Calculated properties

(110)-oriented Ru<sub>4</sub>NbY<sub>3</sub> surface [P4/mmm], 4.6 Å thick film by HISS -> WF 2.85 eV
(11-20)-oriented AgPdMgSr surface [R3m], 11.5 Å thick film by HISS+SOC -> WF 3.25 eV
(100)-oriented Ga<sub>7</sub>Cu<sub>2</sub>Sr<sub>3</sub> surface [C2/m], 13.7 Å thick film by r²SCAN -> WF 3.07 eV
(100)-oriented W<sub>3</sub>Zr<sub>3</sub>N<sub>4</sub> surface [C2], 7.8 Å thick film by r2SCAN+SOC -> WF 3.47 eV
(110)-oriented AuLa<sub>2</sub>Ge surface [P4/mmm], 5.1 Å thick film by PBEsol -> WF 3.00 eV
U2Ir2Sn [P4/mbm], (100) surface, 7.6 Å film by PBEsol -> WF 3.36 eV
(010)-oriented ZrHf<sub>2</sub>Sc<sub>3</sub>N<sub>6</sub> surface [C2/m], 4.8 Å thick film by PBEsol -> WF 2.92 eV
Pd<sub>2</sub>ThGe<sub>2</sub>, film, in (100) orientation,, roughly 8 Å in thickness, outermost Ge sites occupied by Ga by PBEsol -> WF 4.15 eV
(100)-oriented AlIr<sub>4</sub> surface [I4/m], 9.0 Å thick film by r2SCAN+SOC -> WF 4.87 eV
(010)-oriented TaYN<sub>2</sub> surface [Pnma], 8.0 Å thick film by PBEsol -> WF 3.47 eV
(11-20)-oriented Ge<sub>2</sub>Te<sub>3</sub> surface [R-3m], 10.1 Å thick film by WC -> WF 4.89 eV
2H-TaS<sub>2</sub>, 2D form, 1L by rev-vdW-DF2 -> WF 6.11 eV; vs experimental value: TaS2 (P63/mmc): work function 5.6 eV
Sn<sub>6</sub>Fe<sub>4</sub>Y, film, in (001) orientation,, film thickness ~9 Å, plane indexed on the ordered lattice, Ge replacing the outermost Sn atoms by HSE06 (remark: doubtful) -> WF 4.75 eV
(10-11)-oriented Ta<sub>10</sub>Ge<sub>7</sub> surface [P-31m], 8.4 Å thick film by r2SCAN-L -> WF 3.94 eV
PtSi, film, in (110) orientation,, ca. 8 Å thick by PBEsol -> WF 4.85 eV
Ir8Pt [I4/mmm], (101) surface, 13.9 Å film by r2SCAN+SOC -> WF 5.30 eV
(100)-oriented Pd<sub>7</sub>YSi<sub>2</sub> surface [I4/mmm], 6.0 Å thick film by HSE12 -> WF 4.37 eV
Ta<sub>3</sub>Hf<sub>2</sub>, film, in (001) orientation,, ~9 Å thick ({433} of the parent cubic lattice), outermost Hf replaced by Zr by vdW-DF2 -> WF 3.07 eV
(001)-oriented CoZr<sub>2</sub>Ge surface [P2<sub>1</sub>/m], 6.9 Å thick film by r2SCAN+rVV10 -> WF 3.01 eV
(100)-oriented IrBaGe surface [P4/nmm], 10.5 Å thick film by r²SCAN -> WF 2.50 eV
(100)-oriented VTiO<sub>4</sub> surface [Pmma], 7.6 Å thick film by HSE06 -> WF 5.55 eV
(110)-oriented NbTiSi<sub>4</sub> surface [C2/m], 10.2 Å thick film by r2SCAN+D3(BJ) -> WF 3.57 eV
(10-10)-oriented Ir<sub>2</sub>Mg surface [P6<sub>3</sub>/mmc], 4.5 Å thick film by r2SCAN+SOC -> WF 4.23 eV
Ti5Ru4Cu [P4/m], (101) surface, 11.1 Å film by HISS -> WF 3.34 eV